Simulation summary

Pb3Bi24HfTe12Se12S4 (Cm) was studied in DFT (r2SCAN), where its formation energy per atom equals -0.36 eV per atom.
NaY15In15AsO48 (P1) was studied in hybrid DFT (HSE06), where its mass per unit volume equals 6.39 g/cc.
Within DFT (r2SCAN), the (20-21) facet of HfZr2 (P6/mmm) is found to have a γ_surf of 1.96 J/m2.
BaLaZr3Os2SnS (P4/nmm) was studied in DFT (r2SCAN), where its rigidity modulus equals 44 GPa and its Young's modulus equals 112 GPa.
Within r2SCANh, Pb8Ti15TcO39N (Cm) is found to have a calculated fundamental gap including spin–orbit effects of 2.02 eV, a mass per unit volume of 5.90 g/cc and an energy above the convex hull of competing phases of 71 meV/atom.
Within a Pourbaix diagram (r2SCAN+U, with tabulated energies of ions and oxides), Sm2AlCrO6 (P21/c) (pH: 7) is found to have an aqueous decomposition free energy ΔG_pbx at 0 V and pH 7 of 0.06 eV per atom, a mole fraction of constituent elements other than O and H leached or evolved as gas at 0 V, pH 7 of 50 % and a volume ratio of oxygen-containing solid products to the parent phase at pH 7 and 0 V of 0.7.
Within DFT (r2SCAN), Cs2InCrF6 (Fm-3m) is found to have an atomic volume of 18.9 Å³ per atom.
Ba3Sr4O7 (Immm) was studied in DFT (r2SCAN), where its atomic volume equals 19.0 Å³ per atom.
NaSrGaTeO6 (I-4) was studied in DFT (r2SCAN), where its mass per unit volume equals 5.83 g/cc, its energy above the convex hull of competing phases equals 50 meV/atom and its energy of cohesion equals 4.47 eV per atom.
LaNiGe3 (I4mm) was studied in DFT (r2SCAN), where its atomic volume equals 18.8 Å³ per atom.
Within DFT (r2SCAN), cubic SnO2 (Pa-3) is found to have a mass per unit volume of 7.53 g/cc, an energy above the convex hull of competing phases of 99 meV/atom and an energy of cohesion of 4.71 eV per atom. In experiments on SnO2 (P42/mnm), the cohesive energy is 1381.1 kJ/mol (enthalpy of atomisation at 298.15 K). In experiments on SnO2 (cassiterite, P42/mnm), the density is 7 g/cm³ (synthetic).
Within DFT-PBEsol, CsCuSiS3 (C2/m) is found to have a rigidity modulus of 4 GPa and a Young's modulus of 11 GPa.
Ta2In2C (P-3m1) was studied in DFT (r2SCAN), where its atomic volume equals 17.3 Å³ per atom.
Hg3As4O12I2 (P-1) was studied in r2SCAN+rVV10, where its mass per unit volume equals 6.47 g/cc, its energy above the convex hull of competing phases equals 11 meV/atom and its energy of cohesion equals 3.49 eV per atom.
Within DFT (r2SCAN), Ga2Ti2Sn2O9 (Pbcn) is found to have a mass per unit volume of 4.98 g/cc and an energy of cohesion of 5.48 eV per atom.
Zn8In2O11 (Immm) was studied in DFT (r2SCAN), where its magnetic moment equals 0.00 μ_B/atom.
Within r2SCAN+rVV10, K5As4 (P21/c) (remark: the magnetic order is undecided) is found to have a magnetic moment of 0.11 μ_B/atom.
Tl2SiF6 (P63mc) was studied in DFT (r2SCAN), where its mass per unit volume equals 6.39 g/cc, its energy above the convex hull of competing phases equals -51 meV/atom and its energy of cohesion equals 4.44 eV per atom. Experimentally, Tl2SiF6 (Fm-3m) has a density of 5.72 g/cm³.
The point defect V_Hf^× in ScHf3Pt4Sn4 (P-43m) (hafnium chemical potential at its upper limit) was studied in DFT (r2SCAN), where its energy of formation equals 4.41 eV.
Within DFT (r2SCAN), the (101) facet of La5Nd3O12 (I212121) is found to have a γ_surf of 0.99 J/m2.
SrLa23V7O44(CO4) (Pm) was studied in hybrid DFT (HSE06), where its atomic volume equals 15.8 Å³ per atom.
Cs2Al4SiP6 (P-4m2) was studied in hybrid DFT (HSE06), where its calculated energy band gap equals 0.79 eV.
The (100) facet of Cu3Ge2Nb2O12 (C2/m) was studied in r2SCAN+U, where its γ_surf equals 1.51 J/m2.
Within DFT (r2SCAN), Ta4Mo3Os (Pmmm) is found to have a magnetic moment of 0.00 μ_B/atom.
Within r2SCAN+rVV10, the (102) surface of HgCd3Te4 (I-42m) is found to have a γ_surf of 0.34 J/m2.
BaGe2Se5 (Fd-3m) was studied in hybrid DFT (HSE06), where its calculated energy band gap equals 2.36 eV.
Within r2SCAN+rVV10, RbZr4Cl5 (P2/c) is found to have a formation energy per atom of -1.69 eV per atom.
Within r2SCAN+rVV10, InVO4 (P-1) is found to have a mass per unit volume of 5.81 g/cc and an energy of cohesion of 5.45 eV per atom. In the lab, InVO4 (phase not stated) shows a density of 4.61 g/cm³ (crystalline phase).
Na8GdGa6Ge5O24(CH4)(BH4) (P2) was studied in DFT (r2SCAN), where its rigidity modulus equals 15 GPa and its Young's modulus equals 40 GPa.
Within r2SCAN+D4, the (0001) facet of Ga2SiS2 (P-3m1) is found to have a γ_surf of 0.13 J/m2.
Within DFT-PBEsol, the (331) facet of TaNbRe2 (Fm-3m) is found to have a work function of 4.37 eV.
Within r2SCAN0, Cs15Ca16CrI16Br32 (Cm) is found to have a formation energy per atom of -2.16 eV per atom.